We ran DFT-PBE on B20 CoSi (space group P213) and found that its shear modulus (VRH average) is 117.0 GPa, its Hill-averaged Young's modulus is 298.0 GPa, its single-crystal elastic constant C11 is 368.0 GPa, its single-crystal elastic constant C12 is 145.5 GPa and its single-crystal elastic constant C44 is 120.9 GPa. As measured, CoSi (P213) has a C11 of 345.3 GPa (single crystal, 300 K), a C12 of 131.3 GPa (single crystal, 300 K) and a C44 of 115.9 GPa (single crystal, 300 K).
We ran DFT (r2SCAN) on zinc metasilicate (space group No. 12) (uniaxial [010] strain of +1%) and found that its strain energy E_s is 0.922 meV per atom and its longitudinal stress in uniaxial tension (+) or compression (−) is 3.103 GPa.